DFT results

Crystal  Symmetry  System  Method  Remark  Result  experiment
BaHfSb2O8  P-3m1  -  MACE-MPA-0+D3(BJ) (machine-learned potential)  -  Hill shear modulus 17.51 GPa; Hill-averaged Young's modulus 48.19 GPa; C11 116.9 GPa; C12 81.26 GPa; C13 31.12 GPa; C33 88.09 GPa  -
InBiSb₂S₃Te₃  Pm  -  HSE06+D3(BJ)  -  optical reflectivity at a wavelength of 589 nm 52.08 %; real part of the complex refractive index at 589 nm 5.369; extinction coefficient k at 589 nm 2.062; real part of the complex refractive index at 193 nm 1.079; extinction coefficient k at 193 nm 1.611  -
hexagonal Ge2Bi2Te5  P-3m1  -0.8% biaxial strain in the (0001) plane  r2SCAN  -  harmonic mean of the directional hole effective masses 0.135 m_e  -
Pd3InSn2  P-6m2  at 4 GPa  PBEsol  -  computed E_gap 0.00 eV  -
SbO2IF8  P21/c  at 6 GPa  rVV10  -  V/N 11.8 A^3/atom  SbO2IF8 (P21/c) at ambient pressure: volume = 14.60 Å³/atom (diffraction)
C₇H₃IN₄  P2₁  at 3 GPa  r2SCAN+D3(BJ)  -  average electron effective mass 3.47 m_e  -
YbPt₅  Cm  +2% biaxial strain in the (001) plane, other dimensions held  SevenNet-l3i5 (machine-learned potential)  -  elastic strain energy 5.119 meV per atom; half-trace of the in-plane stress tensor (compression negative) 3.883 GPa  -
Al₂PbZrO₆  R3  R3 order with 23% unlike pairs  SevenNet-l3i5 (machine-learned potential)  -  configurational energy relative to the ordered R3 structure containing 100% unlike pairs 52.47 meV per atom  -
GeClF₃  Cmc2₁  at 4 GPa  HSE06+D3  -  minimum optical phonon frequency ω_min at the Γ point (imaginary modes negative) -36.45 1/cm  -
Ba₄Ag₈SnBiAs₆  I4̄2m  -  r2SCAN  -  DOS within ~0.4 eV of EF 0.310 states/eV per atom  -
Cd₄SeSTe₂  Aem2  -  HSE06  -  computed Eg (direct) 1.449 eV; harmonic mean of the directional hole effective masses 0.309 m_e  -
Ga₄N₂PSb  Amm2  -  PET-MAD-S 1.6 (machine-learned potential)  -  Hill shear modulus 45.98 GPa; Hill-averaged Young's modulus 118.9 GPa; Poisson's ratio from the Hill-averaged bulk and shear moduli 0.293; polycrystalline longitudinal elastic wave velocity vl 5.308 km s⁻¹; shear sound speed (polycrystalline) 2.874 km s⁻¹; ΘD (elastic) 370.4 K  -
SnMg₇S₆Se₂  P3m1  -  PET-MAD-S 1.6 (machine-learned potential)  -  formation energy from the elements -1.42 eV/atom  -
V₂IrNi₂Si₄  P3m1  -1% uniaxial strain along [0001]  PBEsol  -  strain averaged over the two transverse directions 0.356 %  -
InMn2Rh3  P4/mmm  +0.8% uniaxial strain along [001]  LAK  -  DOS within ~0.2 eV of EF 0.620 states/eV per atom; spin polarization around the Fermi energy 39.24 %; highest spin moment of any atom 3.999 Bohr magnetons; elastic strain energy 0.466 meV per atom; longitudinal stress in uniaxial tension (+) or compression (−) 1.287 GPa  -
CuAg₃Cd₂Ge₂S₂Te₆  P1  at 2 GPa  HSE06  -  longest center-to-vertex distance in the Cd coordination polyhedron 2.855 Å; volumetric strain -3.955 %  -
Sr₂LiAuO₄  P4/mmm  -  PBEsol  -  computed Eg (direct) 1.334 eV  -
Rb₃SF  Pm3̄m  -  G0W0+BSE  -  median optical transition energy E_med 6.218 eV  -
ZrCr₂Se₈  P3̄m1  on the lattice of ZrMo2Se8  rVV10  -  DOS within ~0.4 eV of EF 0.782 states/eV per atom  -
Cr3Ni  Pm-3n  -  PBEsol  without LO-TO splitting  highest optical phonon frequency at Γ 302 1/cm  -
MgCeNi₂P₂  P3̄m1  -  SevenNet-l3i5 (machine-learned potential)  -  bulk modulus B0 132 GPa  -
La₃AgN₃  P4/mmm  -  HSE06  without LO-TO splitting  highest optical phonon frequency at Γ 538 1/cm  -
Sc5PSe4  I4/m  -  r2SCAN  -  unit-cell edge length a 8.635 Å; lattice constant c 5.428 Å; density 4.691 g/cm3; nearest-neighbor distance averaged over all atoms 2.622 Å; shortest P nearest-neighbour distance 2.523 Å; longest center-to-vertex distance in the P coordination polyhedron 2.714 Å  -
Cd4GeSiO8  P2/m  +0.8% biaxial strain in the (010) plane  PBEsol  -  V/N 11.3 A^3/atom  -
CHN  I4mm  at 2 GPa  HSE06+BSE  -  EB of the lowest-lying direct exciton 3.459 eV; energy of the first bright exciton 5.716 eV; strong-absorption edge at α = 10 × 10⁴ cm⁻¹ 5.544 eV; optical reflectivity at a wavelength of 589 nm 6.489 %; real part of the complex refractive index at 589 nm 1.684  -
Pt₅ZnSi  P4/mmm  -  PET-OMat-S (machine-learned potential)  without LO-TO splitting  highest optical phonon frequency at Γ 354 1/cm  -
Sr2SnO4  P42/ncm  +1% uniaxial strain along [001], other dimensions held  PET-OMAD-S+D3(BJ) (machine-learned potential)  -  elastic strain energy 0.960 meV per atom; longitudinal stress in uniaxial tension (+) or compression (−) 2.108 GPa  -
ordered ZnS₀.₂₅Se₀.₇₅  Pc  -  HSE06  -  density 4.933 g/cm3; nearest-neighbor distance averaged over all atoms 2.409 Å; unit-cell edge length a 6.523 Å; b 7.954 Å; lattice constant c 6.884 Å; conventional-cell β 90.01 degrees  -
ordered HfS₀.₈Se₁.₂  C2/m  -  mTASK  -  computed E_gap 1.57 eV  HfS0.8Se1.2 (alloy, CdI2-type layered hexagonal, P-3m1): band gap = 1.54 eV (300 K, optical absorption)
Ir7Pd2  P-31m  -  PET-OMat-S (machine-learned potential)  -  minimum optical phonon frequency ω_min at the Γ point (imaginary modes negative) 73.85 1/cm  -
Ga₂B₃N₃P₂  I4̄m2  -  r2SCAN  doubtful: it relaxed to a cell whose proportions differ from the given one's by over 8%  DOS within ~0.2 eV of EF 0.238 states/eV per atom  -
Mn₂O₃ (dimanganese trioxide)  R3̄  -  MGGAC  -  net magnetization 0.01 μB/atom  -